Computed values

## Sr₂IrRuFe₂Sn₄ (space group C222, No. 21), lattice fixed to that of Sr₂IrRuFe₂Ge₄
GGA-PBEsol results
remark: without LO-TO splitting
highest Γ-point phonon frequency: 321 1/cm

## PbZn2Te3 (space group Imm2)
GAM results
remark: without LO-TO splitting
highest Γ-point phonon frequency: 147 1/cm

## NaAlAsH (space group P63mc), -1% uniaxial strain along [11-20]
r²SCAN results
remark: without LO-TO splitting
highest Γ-point phonon frequency: 1675 1/cm

## Mo₄W₅ (space group P3̄m1, No. 164), sheared by +3% between the [11̄00] and [0001] axes
EAM (force field) results
remark: without LO-TO splitting
highest Γ-point phonon frequency: 257 1/cm

## MgCd₂HgTe₄ (space group P4̄2m, No. 111), at a pressure of 2 GPa
SG4 results
remark: without LO-TO splitting
highest Γ-point phonon frequency: 268 1/cm

## CuAlBr₄ (space group I4̄, No. 82), lattice fixed to that of CuAlCl₄
GGA-PBEsol results
remark: without LO-TO splitting
highest Γ-point phonon frequency: 396 1/cm

## NiRhAl2 (space group P4/mmm)
BEEF-vdW results
remark: without LO-TO splitting
highest Γ-point phonon frequency: 344 1/cm

## Nb₄Cr (space group I4/m, No. 87)
PET-OMat-S (machine-learned potential) results
remark: without LO-TO splitting
highest Γ-point phonon frequency: 226 1/cm

## beta-HgS (space group F4̄3m, No. 216)
GGA-PBEsol results
remark: without LO-TO splitting
highest Γ-point phonon frequency: 171 1/cm
observed: HgS (F-43m): highest zone-centre phonon 177 cm⁻¹ (film, optical spectra)

## PbS (space group P2₁/m, No. 11), at a pressure of 1.5 GPa
HSE results
remark: without LO-TO splitting
highest Γ-point phonon frequency: 268 1/cm
observed: PbS (Fm-3m) at ambient pressure: highest zone-centre phonon 65 cm⁻¹ (at 300 K)

## SiC (space group Imm2, No. 44), at a pressure of 15 GPa
GGA-PBEsol results
remark: without LO-TO splitting
highest Γ-point phonon frequency: 1013 1/cm
observed: SiC (3C (zinc blende), F-43m) at ambient pressure: highest zone-centre phonon 797.5 cm⁻¹ (292 K, FTIR reflectance)

## Li2Ba2ZrS5 (space group C2/m), -1% biaxial strain in the (001) plane
GGA-PBEsol results
remark: without LO-TO splitting
highest Γ-point phonon frequency: 467 1/cm

## Sn₅GeSi₃C (space group Cm, No. 8), at a pressure of 1.5 GPa
GGA-PBEsol results
remark: without LO-TO splitting
highest Γ-point phonon frequency: 554 1/cm

## Rb₂Li₂TeSe (space group Imma, No. 74), -1% [001] uniaxial strain
GGA-PBEsol results
remark: without LO-TO splitting
highest Γ-point phonon frequency: 340 1/cm

## AgHg₂GaS₄ (space group I4̄2m, No. 121), -1% biaxial strain parallel to (001)
HISS+SOC results
remark: without LO-TO splitting
highest Γ-point phonon frequency: 355 1/cm

## B19 MoIr (space group Pmma, No. 51), -3% [001] uniaxial strain
r²SCAN results
remark: without LO-TO splitting
highest Γ-point phonon frequency: 243 1/cm

## AlB₂ (space group P6/mmm, No. 191)
DFT-LDA results
remark: without LO-TO splitting
highest Γ-point phonon frequency: 1006 1/cm
observed: highest zone-centre phonon 980 cm⁻¹ (hexagonal AlB2-type, Raman scattering)

## Na₃PO₄ (space group I4̄2m, No. 121)
SevenNet-0 (machine-learned potential) results
remark: without LO-TO splitting
highest Γ-point phonon frequency: 961 1/cm

## SiBr₂Cl (space group C2/m, No. 12), at a pressure of 2 GPa
HSE06+D3 results
remark: without LO-TO splitting
highest Γ-point phonon frequency: 608 1/cm

## LaCu₂BiO₂Te₂ (space group P4mm, No. 99)
GGA-PBEsol results
remark: without LO-TO splitting
highest Γ-point phonon frequency: 398 1/cm

## NbRhPtPd (space group I4̄m2, No. 119)
GGA-PBEsol results
remark: without LO-TO splitting
highest Γ-point phonon frequency: 197 1/cm

## Zr4InO2Se (space group P-6m2)
GGA-PBEsol results
remark: without LO-TO splitting
highest Γ-point phonon frequency: 419 1/cm

## In2Ga3As2Sb3 (space group R3m), +1% biaxial strain in the (10-10) plane, other dimensions held
PET-OMAD-S (machine-learned potential) results
remark: without LO-TO splitting
highest Γ-point phonon frequency: 234 1/cm

## Ge3Si2 (space group I41/amd)
HSE results
remark: without LO-TO splitting
highest Γ-point phonon frequency: 481 1/cm